Computed values

C₁₀H₈BCl₂N₂ in No. 2, under 1 GPa pressure; r²SCAN+D3(BJ) (remark: doubtful: the cell isn't fully relaxed); calculated E_gap 0.13 eV
Al4 Cu5 Pt1 in No. 156; GAM; calculated E_gap 0.00 eV
Y5ScIn2O2 in Amm2; HISS; calculated E_gap 0.00 eV
At1 In1 in No. 225; GGA-PBEsol; calculated E_gap 0.35 eV
Ba4 Co1 in No. 221; WC; calculated E_gap 0.00 eV
alpha-bismuth iron oxide, under biaxial strain of -2% in the (112̄0) plane; HSE; calculated E_gap 3.42 eV
SrCu2O2 in I41/amd; mTASK; calculated E_gap 2.39 eV; vs measured: band gap = 3.3 eV (298 K)
Pb1 Si5 Sn2 in No. 35; LAK; calculated E_gap 0.00 eV
ordered In₀.₂Al₀.₈P₀.₂As₀.₈ in No. 160; HSE; calculated E_gap 1.51 eV
Br6 C6 in No. 14, under biaxial strain of -0.75% in the (100) plane; rVV10; calculated E_gap 2.05 eV
LaSnSbO6 in P-31c; HSE; calculated E_gap 5.10 eV
krypton in No. 225, under 4.5 GPa pressure; B3LYP; calculated E_gap 9.32 eV; vs measured: Kr (solid) at ambient pressure: band gap = 11.6 eV (between occupied and unoccupied single-particle bands)
Hf3Ti3CoSeS in P-6, +1.6% biaxial strain in the (0001) plane, other dimensions held; r²SCAN; calculated E_gap 0.00 eV
Cr1 Pt5 in No. 65; MS-PBEl; calculated E_gap 0.00 eV
Pt1 S2 Se2 Ta1 in No. 10; r²SCAN+D3(BJ); calculated E_gap 0.00 eV
Al1 Ni4 Zr5 in No. 83, under uniaxial strain of -1.6% in the [110] direction; optPBE-vdW; calculated E_gap 0.00 eV
Cd4 P2 Rb1 Sb1 in No. 166, at the lattice parameters of RbCd₄P₂As; HSE; calculated E_gap 0.51 eV
ordered GaP₀.₆As₀.₄ in No. 5, under biaxial strain of -2% in the (010) plane; DFT-LDA; calculated E_gap 1.16 eV; vs measured: unstrained GaP0.6As0.4 (alloy, F-43m): band gap = 2.1 eV (300 K)
LaY3As4 in Cmmm; HSE; calculated E_gap 0.00 eV
GeClBr in C2/m, at 6 GPa; r²SCAN+rVV10; calculated E_gap 2.26 eV
ordered WSe₁.₂Te₀.₈ in No. 164; HSE; calculated E_gap 0.00 eV
CrNi3 in R-3m; r²SCAN; calculated E_gap 0.00 eV
Ca1 Co1 Ge2 Pd1 in No. 119; HSE; calculated E_gap 0.00 eV
ordered Ga₀.₈Al₀.₂P in No. 119, under 4.5 GPa pressure; DD-r²SCANH; calculated E_gap 2.26 eV
Al7 Li1 Sr2 in No. 115; HSE; calculated E_gap 0.00 eV
ordered WS₀.₅Se₁.₅ in No. 44; HSE06+D3(BJ); calculated E_gap 1.47 eV
Pb2HfSnO6 in Fm-3m; QSGW; calculated E_gap 4.46 eV
ordered In₀.₂Ga₀.₄Al₀.₄P in No. 119; HSE; calculated E_gap 2.07 eV
ordered Mg₀.₅Zn₀.₂₅Hg₀.₂₅Te in No. 39; HSE; calculated E_gap 2.03 eV
V4Mo3Mn in P4/mmm; DFT-LDA; calculated E_gap 0.00 eV
Au2 Cs3 I1 in No. 123; HSE; calculated E_gap 2.00 eV
Hf3 O10 Sr4 in No. 139; TASK; calculated E_gap 5.14 eV